Formula; Symmetry; Case; Method; Remark; ω_max(Γ) [cm⁻¹]; experimental value
MgHfN2; R-3m; P = 5 GPa; PBEsol; without LO-TO splitting; 663; -
Ta2WMo3; Amm2; -; PET-MAD-S 1.6 (machine-learned potential); without LO-TO splitting; 217; -
K6Au2IBr3; C2; -; HISS; without LO-TO splitting; 134; -
CaMgO2; Pmmn; biaxial ε∥ = +2.4%, (001) plane; r2SCAN+D3(BJ)-ATM; without LO-TO splitting; 538; -
Mg2Pb3S3Se2; R-3m; -1% biaxial strain in the (10-10) plane; PBEsol; without LO-TO splitting; 296; -
tetragonal FeSi2; -; biaxial ε∥ = -2.4%, (001) plane; HSE06; without LO-TO splitting; 582; -
MgZn3S2Te2; C2; +1.6% uniaxial deformation along [100]; PBEsol; without LO-TO splitting; 348; -
rutile MoO2; P42/mnm; [110]–[001] shear strain: +2.4%; PBEsol; without LO-TO splitting; 619; MoO2 (monoclinic, P21/c): highest zone-centre phonon 740 cm⁻¹ (film, Raman spectroscopy)
HfPtCuZn; F-43m; at the lattice parameters of TaPtCuZn; r²SCAN; without LO-TO splitting; 185; -
ScInAl2N4; P-4m2; P = 15 GPa; PET-OMat-S+D3(BJ) (machine-learned potential); without LO-TO splitting; 790; -
A15 V3Pd; Pm-3n; -; PET-OMAD-S (machine-learned potential); without LO-TO splitting; 278; -
ZrS3; P21/m; -1.5% uniaxial deformation along [010]; r2SCAN+D3(BJ); without LO-TO splitting; 540; unstrained ZrS3 (P21/m): highest zone-centre phonon 530 cm⁻¹ (298 K, Ag mode, Raman)
Zn3Ga3Si2TaO14; P321; -; r2SCAN+D3(BJ); without LO-TO splitting; 1026; -
NbAgCo4; F-43m; at the lattice parameters of NbAgCu4; PET-OMat-S (machine-learned potential); without LO-TO splitting; 296; -
HgSnSe; Cmme; +2% biaxial strain parallel to (001), zero out-of-plane strain; r2SCAN+rVV10; without LO-TO splitting; 155; -
CuMg2GaS4; I-4; -; PET-OMAD-S (machine-learned potential); without LO-TO splitting; 353; -